r2SCAN meta-GGA gives GeNiTi in #189 (+1.6% biaxial strain in the (10-10) plane) a cell parameter along the c axis of 3.757 Å, a calculated density of 7.104 g/cc, an average nearest-neighbour interatomic distance of 2.462 Å, a minimum first-shell coordination distance d_min of Ni of 2.363 Å, a longest center-to-vertex distance in the Ni coordination polyhedron of 3.018 Å and a strain component in the direction normal to (10-10) of -1.413 %. Measurements on unstrained GeNiTi (NiTiSi type, Pnma) find a density of 7.11 g/cm³ (293 K, X-ray density, X-ray diffraction).
rMS-RPBEl gives ordered Sn₀.₇₅Ge₀.₂₅Se in #13 a cell volume per atom of 26.1 Å³/atom.
PET-OMat-S (machine-learned potential) gives MoNb₃W₄ in #139 (I4/mmm order with 42% unlike pairs) a total energy with respect to the P4/mmm-ordered phase of 0.260 meV per atom.
r2SCAN meta-GGA gives Ag₂AlZn₅ in #55 an average DOS within approximately ±0.4 eV of the Fermi level of 0.264 states/eV per atom and a structural energy difference relative to the I4/mmm form of -2.29 meV per atom.
DFT (PBEsol) predicts that Ge2As2Te5 in P-3m1 (+1% uniaxial strain along [0001]) has a theoretical minimum direct band gap of 0.390 eV.
AM05 predicts that AlGa₄N₈ScY₂ in #38 (-2% uniaxial strain along [001]) has a theoretical band-gap energy of 1.46 eV.
r²SCAN-L predicts that CaNPt in #131 has a theoretical band-gap energy of 0.00 eV.
r2SCAN meta-GGA predicts that Si₄TiW in #129 has an average DOS within approximately ±0.4 eV of the Fermi level of 0.346 states/eV per atom.
TASK predicts that BiCa₂I in #166 (on the lattice of Sr2BiI) has a theoretical minimum direct band gap of 2.944 eV.
DFT (PBEsol) predicts that tetragonal scheelite bismuth vanadium tetraoxide in #88 (-3% uniaxial strain along [001], other dimensions held) has a CBM effective mass of 1.02 mₑ.
r2SCAN meta-GGA gives sodium carbodiimide in #12 a m_h* (harmonic average over directions) of 2.526 mₑ.
HSE06 hybrid DFT predicts that CrCuTe₂ in #166 (at 2 GPa) has a net magnetic moment μ of 0.75 Bohr magnetons per atom.
SCAN0 predicts that BeCd₂Se₂Te in #156 (on the lattice of BeZn2Se2Te) has a theoretical band-gap energy of 3.33 eV.
CAM-B3LYP predicts that C₁₀H₁₀F₆IN₂P in #12 has a theoretical minimum direct band gap of 7.790 eV.
optB88-vdW gives InBiS2 in C2/m (at 6 GPa) an average DOS within approximately ±0.2 eV of the Fermi level of 0.125 states/eV per atom.
SevenNet-0+D3(BJ) (machine-learned potential) predicts that lithium metagermanate in #36 has a cell volume per atom of 10.7 Å³/atom. In experiments on it, the volume is 10.66 Å³/atom (diffraction).
SevenNet-0 (machine-learned potential) predicts that Al₃CuIr₃ in #160 (remark: without LO-TO splitting) has a top zone-centre optical mode of 419 cm-1.
r2SCAN meta-GGA gives HfS₃TeV in #156 an average DOS within approximately ±0.2 eV of the Fermi level of 0.392 states/eV per atom, a spin polarization near the Fermi level of 73.96 % and a maximum site-projected spin moment of 1.534 Bohr magnetons.
HSE06 hybrid DFT predicts that Hf6CN2 in P-31m has an average DOS within approximately ±0.2 eV of the Fermi level of 0.587 states/eV per atom.
DFT (PBEsol) predicts that ordered InP₀.₂Sb₀.₈ in #82 (at 3 GPa) has a bulk modulus B of 60 GPa.
rev-vdW-DF2 gives germanium monophosphide in #166 (on the lattice of SiP) an average DOS within approximately ±0.2 eV of the Fermi level of 0.074 states/eV per atom, a VRH shear modulus G of 37.32 GPa, a VRH Young's modulus of 91.31 GPa, an elastic tensor component C11 of 172.2 GPa, an elastic tensor component C12 of 46.23 GPa and an elastic tensor component C13 of 17.37 GPa.
HSE06 hybrid DFT gives Al₆IrNi₃Pt₂ in #38 a theoretical band-gap energy of 0.00 eV.
r²SCAN+rVV10 gives Al₅CoNbRu₅ in #119 (at 9 GPa) a cell volume per atom of 12.9 Å³/atom.
PET-OMat-S (machine-learned potential) gives MoSi2 in Pnma a cell volume per atom of 14.3 Å³/atom. As measured, MoSi2 (I4/mmm) has a volume of 13.42 Å³/atom (diffraction).
SCAN+rVV10 predicts that Co₃La₂MnP₄ in #115 has a cell volume per atom of 14.8 Å³/atom.
r2SCAN meta-GGA gives carbon dioxide in #60 a CBM effective mass of 0.72 mₑ.
r2SCAN meta-GGA predicts that NiMo2Si2 in C2/m (+2% uniaxial strain along [001], other dimensions held) has an average nearest-neighbour interatomic distance of 2.320 Å, a minimum first-shell coordination distance d_min of Si of 2.159 Å and a longest center-to-vertex distance in the Si coordination polyhedron of 2.782 Å.
DFT (PBEsol) predicts that Co₂Ni₃Pt in #156 (-1.2% biaxial strain in the (0001) plane) has a theoretical band-gap energy of 0.00 eV.
r2SCAN meta-GGA gives Cd₂MgO₅Zn₂ in #1 a cell volume per atom of 13.5 Å³/atom.
MACE-MPA-0 (machine-learned potential) gives As₂BaNbO₈ in #164 an E_f of -2.05 eV atom⁻¹.
DFT (PBEsol) gives WFe6Ir in P4/mmm a cell volume per atom of 12.0 Å³/atom.
HSE06 hybrid DFT gives BaCs₂Te₂ in #72 a CBM effective mass of 0.33 mₑ.